Computed values

formula, space group, system, lab value, method, remark, result
NaAgTa2O6 (sodium silver tantalum oxide), R3, -, -, DFT (PBEsol), -, E_f -2.39 eV/atom
cubic BaSnO3, Pm-3m, +0.5% uniaxial strain along [111], unstrained BaSnO3 (Pm-3m): volume 13.87 Å³/atom (diffraction), vdW-DF2, -, volume per atom 15.9 Å^3/atom
Ge2BiSbTe5, R3m, at 3 GPa, -, rev-vdW-DF2, -, volume per atom 29.0 Å^3/atom
TaGe, P63/mmc, -, -, DFT (PBE), without LO-TO splitting, highest-frequency Γ mode without LO–TO splitting 292 1/cm
L12 Pt3Ag, -, +1.5% biaxial strain parallel to (110), -, EAM (force field), -, strain energy 6.489 meV atom⁻¹; average in-plane stress (tensile positive) 4.459 GPa
Hf2Ti2CN3, R-3m, +3% strain applied along the [0001] axis, -, DFT (PBE), -, unit-cell parameter a 3.128 Å; c-axis length 31.35 Å; ρ 9.500 g/cc; average distance from each atom to its closest neighbor 2.214 Å; shortest bond length from Ti to its first coordination sphere 2.162 Å; longest Ti bond length in the first coordination shell 2.216 Å
Ga5YN6 (gallium yttrium nitride), P3m1, -, -, PET-OMAD-S+D3(BJ) (machine-learned potential), without LO-TO splitting, highest-frequency Γ mode without LO–TO splitting 752 1/cm
copper germanium selenide, Cc, -, -, PW91, doubtful: it includes the strain energy of another functional's geometry, ΔE vs. Imm2 order 1.608 meV atom⁻¹
lithium bismuthate, R-3c, -, -, rSCAN, doubtful: it includes the strain energy of another functional's geometry, E_f -1.36 eV/atom
Mg4GeSiO8, P3m1, +3% biaxial strain parallel to (0001), -, DFT (PBE), -, strain energy 11.63 meV atom⁻¹; average in-plane stress (tensile positive) 5.621 GPa
Sr2ScNbO6 (strontium scandium niobium oxide), P4/mmm, -, -, MACE-MPA-0 (machine-learned potential), -, wavenumber of the lowest-lying optical phonon at the Brillouin zone centre (negative if imaginary) -168.4 1/cm
GeSb2Se4, -, sheet, -, LDA (VWN), doubtful: the gap is so narrow that the bands may be crossed or inverted, calculated E_gap 0.05 eV
Ba2LaTaO6 (barium lanthanum tantalum oxide), R-3, -, -, SCAN, doubtful: it includes the strain energy of another functional's geometry, E_f -3.42 eV/atom
AlB5N3P3, Amm2, at 1.5 GPa, -, WC, doubtful, N(E) within ~0.4 eV of EF 0.132 states/eV per atom
Pb6C5Ge, P3m1, -, -, DFT (PBE), doubtful: it includes the strain energy of another functional's geometry, E_f 1.33 eV/atom
KBiO2 (potassium bismuth oxide), R-3m, -, -, SevenNet-l3i5 (machine-learned potential), -, bulk modulus B 61 GPa
BaCa2PAs, P4mm, -, -, DFT (PBEsol), -, elastic constant C33 40.96 GPa; elastic constant C44 3.44 GPa; Voigt-Reuss-Hill Poisson ratio ν_VRH 0.362; polycrystalline P-wave velocity 3.695 km/s; aggregate shear-wave velocity VS 1.716 km/s; ΘD (elastic) 175.4 K
intermetallic MnCo, Pm-3m, -, -, MACE-MPA-0 (machine-learned potential), -, Voigt–Reuss–Hill shear modulus 105.5 GPa; Hill Young's modulus EH 264.6 GPa; elastic constant C11 271.8 GPa; elastic constant C12 133.4 GPa; elastic constant C44 139.9 GPa; Voigt-Reuss-Hill Poisson ratio ν_VRH 0.254
TaPtS4 (tantalum platinum sulfide), P2/m, -, -, PBE+D3(BJ), -, volume per atom 19.1 Å^3/atom
Mg6Sb3As, R-3m, -, -, HSE06@PBE, -, calculated lowest direct band-gap energy E_dir 0.814 eV
lithium metaniobate, C2/m, -, LiNbO3 (R3c): band gap 4.09 eV (UV absorption edge), HSE06@PBE, -, calculated E_gap 5.61 eV
intermetallic ZrTa, Cmmm, -, -, DFT (PBEsol), -, ρ 11.62 g/cc; average distance from each atom to its closest neighbor 2.911 Å; unit-cell parameter a 3.340 Å; unit cell dimension b 4.770 Å; c-axis length 4.880 Å; mean distance between the zirconium site and the 8 closest atoms 2.934 Å
CdZnW2O8 (cadmium zinc tungsten oxide), P2, +0.8% biaxial strain parallel to (100), -, DFT (PBE), -, volume per atom 12.4 Å^3/atom
FeCo3, P-6m2, -, -, DFT (PBE), -, "N(E) within ~0.2 eV of EF 0.990 states/eV per atom; ⟨vF⟩ 2.686 10⁵ m/s; near-EF spin polarization -63.17 %; maximum local spin moment 2.439 μB; Drude ħω_p (rms average over x, y and z) 5.444 eV; basal-plane Drude plasma energy ħω_p 5.684 eV"
cubic strontium titanium trioxide, -, -, band gap 3.2 eV (bulk), GW (G0W0@PBE), -, calculated E_gap 3.30 eV
scandium orthoniobate, P-4m2, at 12 GPa, -, PW91, -, harmonic mean of the directional hole effective masses 1.135 m0
intermetallic Ag2CuSn, Pmm2, -, -, LAK, -, N(E) within ~0.2 eV of EF 0.257 states/eV per atom
LuFePt, Imma, -, -, r2SCAN meta-GGA, -, net magnetic moment μ 0.85 μ_B/atom
FeNiTi2O6, R3, -, -, DFT (PBE), -, maximum local spin moment 3.663 μB
YInSc5N7 (yttrium indium scandium nitride), Cm, +2% biaxial strain parallel to (001), -, PET-OMAD-S (machine-learned potential), -, volume per atom 12.1 Å^3/atom
zinc-blende gallium monophosphide, F-43m, -2% strain applied along the [110] axis, "unstrained GaP (zinc blende, F-43m): highest zone-centre phonon 367.3 cm⁻¹ (300 K, Raman scattering)", GFN1-xTB (tight binding), without LO-TO splitting, highest-frequency Γ mode without LO–TO splitting 312 1/cm
WSe2, -, sheet, -, DFT (PBE), -, electron affinity 3.55 eV